{"compound": "MnCrZrO7", "space_group": "P-3", "method": "r²SCAN+U+rVV10", "calculated lowest direct bandgap [eV]": 2.66, "calculated E_g^SOC [eV]": 2.64}
{"compound": "MoO3", "space_group": "I41/a", "experimental value": "MoO3 (orthorhombic alpha-MoO3, Pnma): smallest direct gap = 3.2 eV (nanostructure, diffuse reflectance spectroscopy)", "method": "hybrid DFT (HSE06)", "calculated lowest direct bandgap [eV]": 2.65}